Simulation summary

## W4Rb2O13 (P6)
DFT-r2SCAN results
density: 6.57 g/cm3
energy above the lowest-energy combination of other phases: 6 meV atom⁻¹
cohesive energy per atom: 6.07 eV/atom

## bismuth oxysulfide (Pnnm)
r2SCAN, of the electrons alone, at long wavelengths results
double refraction: 0.291
refractive index (RI): 3.086

## LiH2AsO4 (Fdd2)
r2SCAN+rVV10 results
mean atomic volume: 10.5 A^3/atom
experiment: LiH2AsO4 (Pna21): volume = 11.31 Å³/atom (diffraction)

## Zn7Li4Ge3P10 (C2)
r2SCAN+rVV10 results
formation enthalpy: -0.42 eV/atom

## Bi2LaO4Cl (P4/mmm)
G0W0 with spin-orbit coupling results
calculated band-gap energy: 2.40 eV
experiment: Bi2LaO4Cl (P21/c): band gap = 2.79 eV (powder, optical absorption edge)

## VCu3Se2S2 (Cmm2)
r2SCAN, averaged at 300 K results
⟨mh*⟩: 0.83 mₑ

## Mo3P5 (P-6m2)
PBEsol, Reuss's bound at 300 K results
PBEsol Reuss bulk modulus KR at room temperature: 157.6 GPa

## NbInPbS2 (R3m)
DFT-r2SCAN results
mean atomic volume: 23.1 A^3/atom

## CdAgPt4P (P4/mmm)
DFT-PBEsol results
mean atomic volume: 15.7 A^3/atom

## Rb2CdGe4 (Imm2)
r2SCAN+rVV10 results
lowest zone-center optical phonon frequency: 35 cm-1
maximum zone-center phonon frequency with LO-TO splitting: 270 cm-1

## ZrKSe2 (P6_3/mmc)
DFT-r2SCAN results
mean atomic volume: 25.5 A^3/atom

## bismuth sodium titanate (R3)
r2SCANh results
formation enthalpy: -2.65 eV/atom

## AlGaCuRh (Cmme)
DFT-r2SCAN results
formation enthalpy: -0.63 eV/atom

## Ti2MgNH (P3m1)
DFT-r2SCAN results
mean atomic volume: 11.9 A^3/atom

## rubidium hexafluoroantimonate (R-3)
DFT-r2SCAN results
electron Fröhlich coupling constant α: 6.32
⟨ħω_LO⟩: 28 meV
high-frequency dielectric constant ε∞ used in the polaron model: 2.01
static relative permittivity εs entering the polaron model: 4.9

## calcium ferrite-type TiScNaO4
DFT-HSE06 results
calculated band-gap energy: 4.15 eV

## Mn3As2 (P21/m)
r2SCAN+rVV10 results
formation enthalpy: -0.37 eV/atom

## Al3Li5Si2P2 (P-4m2), temperature: 300, carriers: holes, doping: 19
DFT-r2SCAN results
electronic contribution to the dielectric constant as entered in AMSET: 9.5
static permittivity entered in the AMSET transport calculation: 14.0
effective POP energy: 50 meV
longitudinal modulus M passed to AMSET: 130 GPa

## As4Te3S3 (P21)
r2SCAN+rVV10 results
remark: without LO-TO splitting
top zone-centre optical mode: 368 cm-1

## Y2SiCl2 (R-3m), temperature: 600, bands: hse06, doping: 20
r2SCAN's bands fitted to HSE06's (with spin-orbit coupling) results
band gap (+) or band overlap (−) of the band structure used, in HSE06 with SOC: 0.34 eV

## WAlO4 (C2/m)
an independent-particle absorption spectrum (r2SCAN+D4, shifted to HSE06's gap) results
remark: by direct transitions alone, 0.09 eV above the indirect gap
photon energy at α = 1 × 10⁴ cm⁻¹: 2.44 eV

## Ti11Li4B6O12 (C2/m)
DFT-r2SCAN results
mean atomic volume: 8.9 A^3/atom

## scandium monotelluride (P4/nmm)
r2SCAN+rVV10 results
mean atomic volume: 25.1 A^3/atom
experiment: ScTe (P63/mmc): volume = 24.71 Å³/atom (293 K, diffraction)

## MgIn2Se4 (Fd-3m)
DFT-r2SCAN results
mean atomic volume: 26.0 A^3/atom

## CsCl-type BeRh
DFT-r2SCAN results
density: 8.77 g/cm3
energy above the lowest-energy combination of other phases: -72 meV atom⁻¹
density of states at the Fermi energy: 0.62 per eV per atom
experiment: density = 9.036 g/cm³ (X-ray density)

## CuLa2Si3 (P-6m2)
DFT-PBEsol results
ωln: 19.1 meV
London magnetic penetration depth of the defect-free crystal: 66 nm
coherence length ξ of the defect-free superconductor: 425 nm
relative spread of the superconducting gap Δk across the Fermi surface: 62 %
λep⟨(ħω)²⟩: 307 meV²

## tetragonal KN3 (I4/mcm)
DFT-HSE06 results
calculated min. direct gap: 5.52 eV
density: 1.98 g/cm3
energy above the lowest-energy combination of other phases: 6 meV atom⁻¹
experiment: density = 2.04 g/cm³ (body-centred tetragonal)

## Co3ScB (Pm-3m)
DFT-r2SCAN results
density: 6.89 g/cm3
energy above the lowest-energy combination of other phases: 98 meV atom⁻¹
cohesive energy per atom: 5.15 eV/atom
density of states at the Fermi energy: 0.37 per eV per atom

## SnLiSb (F-43m), wavelength: 300, thickness: 10
DFT-PBE results
flat-surface solar absorptance: 10 %
VLT of a 10 nm film: 28 %
hyperbolic window width ΔE: 0.00 eV

## La2SF4 (R-3m)
DFT-r2SCAN results
magnetic moment per atom: 0.00 Bohr magnetons per atom

## TlLi2BO3 (Pmmn)
DFT-HSE06 results
calculated min. direct gap: 3.74 eV

## Hg2Co (P4/mmm)
DFT-r2SCAN results
calculated band-gap energy: 0.00 eV